Calculated properties

[PBE+D3(BJ)] BiBr8Ta (P2/m): formation energy = -0.98 eV per atom
[PBE+D3(BJ)] BaO2Pb (R-3m): volume = 25.3 Å³ per atom
[DFT-PBEsol] HgO2Zn (P3m1): formation energy = -0.81 eV per atom
[DFT-PBEsol] Bi4CdGa4Ni (C222), external pressure of 3 GPa: longest distance from Ni to its first shell of neighbours = 2.746 Å, change in volume = -4.849 %
[DFT-PBEsol] Ta3Nb3V2N8 (P3m1), -0.8% biaxial strain in the (0001) plane: volume = 10.0 Å³ per atom
[GLLB-SC] SnGeSi14 (P-42m): electron effective mass = 0.27 electron masses
[DFT-r2SCAN] CrB-type CaSi (Cmcm), -1% uniaxial deformation along [010]: density of states within about 0.2 eV of the Fermi level = 0.369 states/eV per atom, mean Fermi velocity = 3.940 10⁵ m/s
[CHGNet 0.3.0 (machine-learned potential)] hcp Os, external pressure of 6 GPa: volume = 14.1 Å³ per atom; vs lab value: Os (P63/mmc) at ambient pressure: volume = 13.99 Å³/atom (diffraction)